cubic perovskite BaNbO3 (Pm-3m): theory against experiment

Lattice constant a
- calculated, PBE: 4.121 Å
- calculated, PBEsol: 4.074 Å
- calculated, r2SCAN: 4.099 Å
- measured: 4.085 Å (perovskite, first of two samples, powder diffraction)
- measured: 4.039 Å (diffraction)
- measured: 4.093 Å (perovskite, second of two samples, powder diffraction)

Volume
- calculated, PBE: 14.05 Å³/atom
- calculated, CHGNet 0.3.0 (machine-learned potential): 14.32 Å³/atom
- calculated, r2SCAN: 13.78 Å³/atom
- calculated, LAK: 14.52 Å³/atom
- calculated, SevenNet-l3i5 (machine-learned potential): 14.34 Å³/atom
- calculated, HSE06: 13.59 Å³/atom
- calculated, SCAN+rVV10: 13.66 Å³/atom
- calculated, PBE0: 13.59 Å³/atom
- calculated, PET-OMat-S (machine-learned potential): 14.32 Å³/atom
- calculated, LDA: 13.28 Å³/atom
- calculated, TPSS: 13.85 Å³/atom
- calculated, PW91: 13.96 Å³/atom
- calculated, LDA+SOC: 13.23 Å³/atom
- calculated, SevenNet-0 (machine-learned potential): 14.35 Å³/atom
- measured: 13.18 Å³/atom (diffraction)